DFT results

According to PBEsol, Rb₂Ge₂PAs (space group P3m1) has a formation enthalpy of -0.3 eV atom⁻¹.

According to PBEsol, A-type Tb₂O₃ (+2% (0001) biaxial strain, out-of-plane dimension fixed) has a spin polarization P close to the Fermi level of -100 %, a largest single-site spin moment (m_max) of 5.810 Bohr magnetons and an average in-plane stress (tensile positive) of 6.628 GPa.

At the r2SCAN+D3(BJ) level, LaYAsSb (space group R3m) shows an atomic volume of 29 Å³/atom.

According to LDA, WV₃S₄Te₄ (space group P6̄m2) (remark: doubtful: it includes the strain energy of another functional's geometry) has a formation enthalpy of -0.6 eV atom⁻¹.

According to PBEsol, the strontium platinum germanide Sr₂PtGe (space group R3m) has a bulk modulus of 25 GPa.

According to PBEsol+DMFT, the titanium sulfide TiS (space group P6̄m2) (+1.6% isotropic strain within the (112̄0) plane) has a largest lasting magnetic moment of any d shell in the paramagnetic regime of 0.016 Bohr magnetons, a highest instantaneous on-site magnetic moment of the d electrons of 1.581 Bohr magnetons and a mass enhancement factor of 1.200.

According to SOGGA, the barium vanadium nickel arsenide BaVNiAs₂ (space group I4̄m2) (UUD spin structure) has a calculated electronic band gap of 0.0 eV.

At the PBEsol level, the lithium yttrium scandium sulfide Li₂YScS₄ (space group P2/m) shows a density of 3.096 g/cm³, a mean NN distance of 2.614 Å, a lattice parameter a of 6.423 Å, a b of 3.760 Å, a lattice parameter c of 6.512 Å and a ∠(a, c) of the conventional cell of 109.7 deg.

At the GAM level, Ge₄Si₅C₃ (space group Pm) (under 8 GPa pressure) shows an atomic volume of 15 Å³/atom.

At the r²SCAN level, SnGe₆Se₃S₂Te₂ (space group Imm2) (under 2 GPa pressure) shows an atomic volume of 24 Å³/atom.

According to optB88-vdW, O (space group Cmme) has a directionally averaged hole effective mass (harmonic mean) of 1.550 m_e.

According to PBEsol+DMFT, intermetallic Pt₂Co₅Ni₃ (space group P3m1) has a largest lasting magnetic moment of any d shell in the paramagnetic regime of 1.377 Bohr magnetons, a highest instantaneous on-site magnetic moment of the d electrons of 1.820 Bohr magnetons and a mass enhancement factor of 2.776.

According to LDA, Bi (space group Pnma) (remark: doubtful) has an atomic volume of 33 Å³/atom. Experiment gives Bi (R-3m) a volume of 35.39 Å³/atom (diffraction).

At the LDA level, NiAuSb4 (space group P4/mmm) shows an optical reflectivity at a wavelength of 589 nm of 71.12 %, an index of refraction n for 589 nm light of 2.102, an extinction coefficient k at 589 nm of 4.415, an index of refraction n for 193 nm light of 0.855 and an extinction coefficient k at 193 nm of 2.181.

At the LAK level, TaNbWMo (space group Cmmm) shows a calculated electronic band gap of 0.0 eV.

According to PBEsol, SnSe (space group I4/m) (at 2 GPa) has an atomic volume of 29 Å³/atom. Experimentally, SnSe (Fm-3m) at ambient pressure has a volume of 27.27 Å³/atom (diffraction).